Computed values

Crystal	Space group	System	lab value	Theory	Mean atomic volume [Å³ per atom]
zincblende cadmium sulfide	F-43m	-	volume 24.81 Å³/atom (diffraction)	MACE-MPA-0 (machine-learned potential)	26.3
AlB2-type vanadium diboride	-	-	volume 7.93 Å³/atom (295 K, diffraction)	GGA-PBE	7.8
zinc telluride	-	-0.5% biaxial strain in the (111) plane	unstrained ZnTe (F-43m): volume 28.22 Å³/atom (diffraction)	RPBE	30.6
AgAl$_{5}$	P2/m	-	-	MACE-MPA-0 (machine-learned potential)	16.6
PbHgO$_{2}$	R-3m	-	-	SevenNet-l3i5 (machine-learned potential)	22.0
NbIn	Pm-3m	-	-	PET-OMAD-S (machine-learned potential)	19.1
rock-salt CdTe	Fm-3m	-	CdTe (F-43m): volume 34.01 Å³/atom (diffraction)	PET-OMat-S (machine-learned potential)	28.9
θ-tantalum nitride	P-6m2	+1.5% uniaxial strain along [0001]	unstrained TaN (P-6m2): volume 10.78 Å³/atom (diffraction)	r²SCAN+SOC	10.9